Calculated properties

Q: What does PET-OMAD-S (machine-learned potential) give for α-AlH3 (-1% [0001] uniaxial strain) (remark: without LO-TO splitting)?
A: The highest optical phonon frequency at Γ is 1951 1/cm.

Q: What does MACE-MPA-0 (machine-learned potential) give for rutile ZnF2 (space group P42/mnm)?
A: The average volume per atom is 12.3 Å^3/atom.
When it is measured, the volume is 11.56 Å³/atom (293 K, diffraction).

Task: estimate the PET-OMAD-S (machine-learned potential) result for Ti2N2O (space group Cmc2_1) (+1% [100] uniaxial strain).
Answer: average volume per atom 16.2 Å^3/atom

Task: estimate the DFT-LDA result for MgZnPI (space group P3m1).
Answer: arithmetic mean of the Voigt and Reuss shear moduli 8.14 GPa, Hill Young's modulus E_H 22.75 GPa, elastic constant C11 72.83 GPa, elastic constant C12 50.10 GPa and elastic constant C13 15.78 GPa